{"compound": "MoI2", "space_group": "Cmce", "method": "PBEsol", "E_f [eV per atom]": -0.40, "measured": "formation enthalpy -105 kJ/mol"}
{"compound": "CdSc2S4 (cadmium scandium sulfide)", "space_group": "Fd-3m", "method": "r²SCAN+rVV10", "unit cell dimension a [Å]": 10.736, "measured": "a = 10.726 Å (experimental value from ICSD)"}
{"compound": "perovskite KMgF3", "space_group": "Pm-3m", "method": "r2SCAN", "unit cell dimension a [Å]": 3.981, "measured": "a = 3.978 Å"}
{"compound": "chalcopyrite ZnGeP2", "method": "PBEsol, harmonic, on the crystal relaxed again in that", "highest phonon frequency as q → 0 including the nonanalytic term [cm-1]": 393}